[HSE] SrCuO2 (Cmcm), +2.4% shear strain between [010] and [001]: calculated band gap = 0.00 eV; vs experimental value: unstrained SrCuO2 (Cmcm): band gap = 1.42 eV (single crystal, 300 K, polarized absorption)
[DSH] HfSi5C6 (R3, no. 146), +1.5% equibiaxial strain in (0001): calculated band gap = 2.35 eV